Computed values

Dy18MnFe2Bi6 [Amm2] by GGA-PBE → length of lattice vector a 4.217 Å, b 43.33 Å, lattice parameter c 8.333 Å
Ba2FeTaO6 [P4/mmm] by GGA-PBE (remark: not the ground state) → DOS within ~0.2 eV of EF 0.229 states/eV per atom, spin polarization near the Fermi level -59.05 %, largest local magnetic moment (spin contribution) 3.561 Bohr magnetons
beta-SnS [Cmcm] by rev-vdW-DF2 → length of lattice vector a 4.086 Å, b 11.51 Å, lattice parameter c 4.100 Å, ρ 5.192 g/cm³, mean nearest-neighbour distance 2.604 Å; vs observed: SnS (orthorhombic, Pnma): density = 5.08 g/cm³
MoFeCuZn [P4mm] by GGA-PBEsol → theoretical band gap 0.00 eV
Ba2AgSi3 [Fddd], -1.2% uniaxial strain along [001] by GGA-PBE → V/N 26.6 A^3/atom; vs observed: unstrained Ba2AgSi3 (Fddd): volume = 26.30 Å³/atom (diffraction)
CaFeH3 [Pm-3m] by GGA-PBEsol → ρ 3.964 g/cm³, mean nearest-neighbour distance 1.874 Å, length of lattice vector a 3.461 Å, ⟨dNN⟩ (Fe site, 6-fold coordination) 1.730 Å
Pb6OS5 [C2/m] by SevenNet-0 (machine-learned potential) → Voigt–Reuss–Hill shear modulus 17.28 GPa, modulus of elasticity (Hill average) 45.06 GPa
Co10NiAg [P3m1] by PET-OMat-S (machine-learned potential) → Voigt–Reuss–Hill shear modulus 76.34 GPa, modulus of elasticity (Hill average) 199.4 GPa, elastic stiffness coefficient c11 299.5 GPa, elastic stiffness coefficient c12 135.4 GPa, elastic stiffness coefficient c13 91.74 GPa, elastic stiffness coefficient c33 309.2 GPa
ReSSe, 2D form, in the WSSe lattice by GGA-PBEsol (remark: doubtful) → work function Φ 4.28 eV
Ti3TaNb4Ru8 [P4mm], biaxially strained by +1% in the (100) plane, cell otherwise fixed by r²SCAN → DOS within ~0.4 eV of EF 0.716 states/eV per atom, ⟨σ∥⟩ (tension positive) 5.405 GPa
Ti2C [Fd-3m] by GGA-PBE → DOS within ~0.4 eV of EF 0.526 states/eV per atom
HfTiNb2Si4 [Pmmm] by GGA-PBE → DOS within ~0.2 eV of EF 0.538 states/eV per atom
MgZnCl4 [P2/m] by PBE+D3(BJ) → bulk modulus B 24 GPa
Sr2HfSnO6 [P4/m] by GGA-PBE → V/N 13.9 A^3/atom
NaLiV4O10 [Pm] by PBE+U → V/N 13.1 A^3/atom
RbLuS2 [R-3m] by HSE06@PBE → theoretical band gap 3.40 eV; vs observed: RbLuS2 (R-3m): band gap = 4.0 eV (doped, band edge in photoluminescence excitation)